Simulation summary

crystal	space group	case	method	remark	result	lab value
trigonal PtNiBa2Se6	No. 164	-	MN15-L	-	density of states N(E) averaged over approximately EF ± 0.2 eV 0.283 states/eV per atom	-
triclinic Pd3P2O8	No. 2	-	r²SCAN	-	B0 55 GPa	-
tetragonal AlCuFe2C	No. 123	-	r²SCAN	-	density of states N(E) averaged over approximately EF ± 0.2 eV 0.363 states/eV per atom; spin polarization near EF -38.68 %; largest on-site spin moment 2.078 Bohr magnetons	-
monoclinic C4H3As3	No. 7	-	r²SCAN+D3(BJ)	-	E_form 0.6 eV atom⁻¹	-
cubic Ar	No. 225	at a pressure of 2 GPa	PBEsol+D3	-	enthalpy referenced to the body-centred cubic phase -12.95 meV atom⁻¹	-
Ra2Sr2SiGe	P-4m2	on the lattice of Ba2Sr2SiGe	r²SCAN	-	average nearest-neighbor distance ⟨dNN⟩ 3.394 Å; average of the 4 shortest interatomic distances from the Ra site 3.399 Å	-
trigonal TlAg2RbSe2	No. 164	-	HSE	-	calculated bandgap energy 0.9 eV	-
tetragonal AlZn5Ag4	No. 123	-	GGA-PBEsol	-	E_form 0.0 eV atom⁻¹	-
orthorhombic Pd5Mn2Si	No. 55	in the Mn2Ni5Si lattice	r²SCAN	-	density of states N(E) averaged over approximately EF ± 0.4 eV 0.319 states/eV per atom; spin polarization near EF -8.70 %; largest on-site spin moment 3.930 Bohr magnetons	-
trigonal Na2CsCl3	No. 164	-	r²SCAN	without LO-TO splitting	highest phonon wavenumber at q = 0 (without LO–TO splitting) 222 1/cm	-
tetragonal Ir5Ta4Sb5	No. 82	-	HSE	-	calculated smallest direct gap 2.076 eV	-
tetragonal Zn3Se2Te	No. 119	uniaxial strain ε = +2% along [100]	PBE0-1/3	-	energy at which optical absorption first reaches 10 per micrometre 4.289 eV; reflectance at 589 nm 18.02 %; real refractive index (589 nm) 2.475; Im(ñ) at 589 nm 0.000; real refractive index (193 nm) 3.091; Im(ñ) at 193 nm 1.219	-
orthorhombic PbTa5	No. 65	-	r²SCAN	-	density of states N(E) averaged over approximately EF ± 0.2 eV 0.626 states/eV per atom	-
monoclinic W2Ca2N5	No. 12	shear strain of +3% between the [010] and [001] directions	PET-OMAD-S (machine-learned potential)	-	total energy per atom referenced to zero strain 2.581 meV atom⁻¹; shear stress σs 1.886 GPa	-
rock-salt GaTe	-	uniaxial strain ε = -0.75% along [001]	rSCAN	-	volume per atom 25 Å3/atom	unstrained GaTe (C2/m): volume 29.94 Å³/atom (diffraction)
orthorhombic TiSc4Se3	No. 65	-	PET-OMat-S (machine-learned potential)	not the ground state	E_form -0.9 eV atom⁻¹	-
tetragonal Pt5La2Si2	No. 123	-	GGA-PBEsol	-	volume per atom 18 Å3/atom	-
tetragonal PdIr4Sc5	No. 123	-	BEEF-vdW	-	density of states N(E) averaged over approximately EF ± 0.2 eV 0.314 states/eV per atom	-
rhombohedral ordered Sn0.125Si0.875C	No. 160	-	GGA-PBEsol	-	average electron effective mass 0.53 m0	-
tetragonal AlAgCoTi	No. 119	-	GGA-PBEsol	-	calculated bandgap energy 0.0 eV	-
monoclinic VTiS3Se	No. 6	-	r²SCAN+rVV10	-	B0 40 GPa	-
Sn2C9Si5	R3m	-	GGA-PBEsol	doubtful	density of states N(E) averaged over approximately EF ± 0.4 eV 0.174 states/eV per atom	-
cubic InTi7N2	No. 225	-	GGA-PBEsol	-	lowest optical phonon frequency at Γ (imaginary shown as negative) 94.98 1/cm	-
cubic CuCoRhMo	No. 216	-	r²SCAN-L	not the ground state	volume per atom 13 Å3/atom	-